{"compound": "LiTiRhPb", "space_group": "F-43m", "system": "-0.5% uniaxial strain along [001]", "method": "r2SCAN", "density [g/cm³]": 9.448, "mean distance to the nearest neighbour [Å]": 2.751, "shortest distance from Ti to its first shell of neighbours [Å]": 2.751, "longest distance from Ti to its first shell of neighbours [Å]": 2.751, "mean transverse strain [%]": 0.196}
{"compound": "PdZnIn4", "space_group": "P4/mmm", "method": "PET-OMat-S (machine-learned potential)", "elastic constant C44 [GPa]": 21.34, "Poisson's ratio (Hill average)": 0.318, "longitudinal speed of sound in a polycrystal [km/s]": 3.114, "transverse speed of sound in a polycrystal [km/s]": 1.608, "elastic Debye temperature [K]": 187.0}
{"compound": "LiPtIn2", "space_group": "Fm-3m", "method": "GAM", "remark": "without LO-TO splitting", "highest zone-center phonon frequency [cm-1]": 333}
{"compound": "RbBa2O6At", "space_group": "R-3", "method": "HSE06", "volume [Å³/atom]": 18.5}
{"compound": "Sr2ZnCdO2Te2", "space_group": "Cm", "method": "HSE06", "highest zone-centre vibration of the computed cell [cm⁻¹]": 491.5, "energy of mixing from SrZnOTe and SrCdOTe in the Cmc21 structure [meV/atom]": -5.608}
{"compound": "Co2Si", "space_group": "Fm-3m", "system": "on the lattice of Ir2Si", "method": "HSE06", "remark": "doubtful; without LO-TO splitting", "highest zone-center phonon frequency [cm-1]": 311}
{"compound": "Hf2ZrTi3Al6", "space_group": "C2/m", "method": "PBEsol", "longitudinal speed of sound in a polycrystal [km/s]": 5.801, "transverse speed of sound in a polycrystal [km/s]": 3.292, "elastic Debye temperature [K]": 422.7}
{"compound": "GeCl4", "space_group": "C2/c", "system": "at 3 GPa", "method": "r2SCAN+D3(BJ)", "calculated smallest direct gap [eV]": 4.511}
{"compound": "L12 TiCo3", "space_group": "Pm-3m", "method": "MN15-L", "remark": "doubtful", "net magnetic moment [μB/atom]": 0.68}
{"compound": "HfZrSe2Te2", "space_group": "Cm", "system": "-1.5% biaxial strain in the (100) plane", "method": "r2SCAN+D3(BJ)", "volume [Å³/atom]": 27.5}
{"compound": "Be2Zn3SSe4", "space_group": "R3m", "system": "at 6 GPa", "method": "AK13", "mean electronic relative permittivity": 5.411, "long-wavelength refractive index (mean over directions)": 2.326, "birefringence (extraordinary less ordinary index)": 0.022}
{"compound": "TiIrAl", "space_group": "P-62m", "method": "HISS+SOC", "volume [Å³/atom]": 14.8}
{"compound": "Mo2Co5NiAl4", "space_group": "I4/mmm", "method": "r2SCAN", "density of states within about 0.4 eV of the Fermi level [states/eV per atom]": 0.611, "shear modulus (Hill average) [GPa]": 121.9, "Young's modulus (Hill average) [GPa]": 308.7, "highest zone-centre vibration of the computed cell [cm⁻¹]": 419.3, "energy of mixing from MoNi3Al2 and MoCo3Al2 in the P4/mmm structure [meV/atom]": 9.248, "Poisson's ratio (Hill average)": 0.266}
{"compound": "Cd2Hg2SeTe3", "space_group": "P3m1", "method": "PBEsol", "bulk modulus [GPa]": 43}
{"compound": "BaSrIn2", "space_group": "P4/mmm", "method": "r2SCAN", "volume [Å³/atom]": 36.1}
{"compound": "MgMnSi", "space_group": "P4/nmm", "method": "r2SCAN+D3(BJ)", "remark": "not the ground state", "net magnetic moment [μB/atom]": 0.79}
{"compound": "VMoIrCu", "space_group": "Pmmm", "method": "r2SCAN", "electron-phonon coupling constant λ": 0.501, "electrons' mean free path at 300 K [nm]": 5.974}
{"compound": "Ba4BiCl5", "space_group": "Immm", "method": "r2SCAN", "mean electron effective mass [m_e]": 0.45}
{"compound": "FeSi2", "space_group": "P4/mmm", "system": "-1.6% biaxial strain in the (001) plane", "method": "HSE06", "calculated band gap [eV]": 0.00, "experiment": "unstrained FeSi2 (β, orthorhombic, Cmce): band gap 0.87 eV (298 K, direct)"}
{"compound": "MgGeN2", "space_group": "I-42d", "system": "at 9 GPa", "method": "PET-OMat-S (machine-learned potential)", "lowest optical phonon at the zone centre (negative if imaginary) [cm⁻¹]": 250.8, "mean lattice thermal conductivity at 300 K [W/(m K)]": 61.89, "lattice thermal conductivity across the c axis at 300 K [W/(m K)]": 60.75, "lattice thermal conductivity along the c axis at 300 K [W/(m K)]": 64.17, "mean lattice thermal conductivity at 300 K with a single isotope of each element [W/(m K)]": 68.78}
{"compound": "Cd2HgZnTe4", "space_group": "Pm", "method": "rSCAN", "remark": "doubtful: it includes the strain energy of another functional's geometry", "formation energy [eV/atom]": -0.46}
{"compound": "MgTi2O4 spinel", "space_group": "Fd-3m", "system": "+1% uniaxial strain along [001]", "method": "HSE06", "volume [Å³/atom]": 10.8}
{"compound": "In7Zn2", "space_group": "P-31m", "method": "PBEsol", "remark": "doubtful", "density of states within about 0.2 eV of the Fermi level [states/eV per atom]": 0.346}
{"compound": "ordered Cd0.25Mg0.75Te", "space_group": "Pmm2", "method": "revTPSS", "calculated smallest direct gap [eV]": 2.130, "experiment": "Cd0.25Mg0.75Te (alloy, F-43m): band gap 2.8 eV (film)"}
{"compound": "Sc4Ga5Si3", "space_group": "Cm", "method": "r2SCAN", "remark": "doubtful: the cell and its end members may not have kept one structure", "energy of mixing from ScSi2 and ScGa2 in the Cmcm structure [meV/atom]": 40.10}
{"compound": "AlAu", "space_group": "P-3m1", "system": "4 + 4 superlattice", "method": "HSE06", "calculated band gap [eV]": 0.00, "experiment": "AlAu (phase not stated): band gap 0 eV (metallic, no gap)"}
{"compound": "BiSeO", "space_group": "I4/mmm", "system": "+2% uniaxial strain along [001], other dimensions held", "method": "SCAN+rVV10", "energy relative to the unstrained cell [meV/atom]": 2.618, "uniaxial stress, positive in tension [GPa]": 2.264}
{"compound": "Sc3As2S", "space_group": "Immm", "system": "-3% biaxial strain in the (100) plane, other dimensions held", "method": "PBEsol", "energy relative to the unstrained cell [meV/atom]": 26.94, "mean in-plane stress, positive in tension [GPa]": -8.161}
{"compound": "HfRuRhGa", "space_group": "F-43m", "method": "PET-OMat-S (machine-learned potential)", "remark": "without LO-TO splitting", "highest zone-center phonon frequency [cm-1]": 202}
{"compound": "GaAl5N4P2", "space_group": "P3m1", "system": "at 3 GPa", "method": "PET-OMAD-S (machine-learned potential)", "volume [Å³/atom]": 13.0}
{"compound": "RbLi2Bi", "space_group": "Pmmn", "method": "PBEsol", "shear modulus (Hill average) [GPa]": 10.25, "Young's modulus (Hill average) [GPa]": 25.26, "highest zone-centre vibration of the computed cell [cm⁻¹]": 377.6, "Poisson's ratio (Hill average)": 0.232, "longitudinal speed of sound in a polycrystal [km/s]": 2.637, "transverse speed of sound in a polycrystal [km/s]": 1.557}
{"compound": "LaScCu2O2Te2", "space_group": "P4mm", "system": "on the lattice of YScCu2O2Te2", "method": "PBEsol", "lowest optical phonon at the zone centre (negative if imaginary) [cm⁻¹]": 60.14}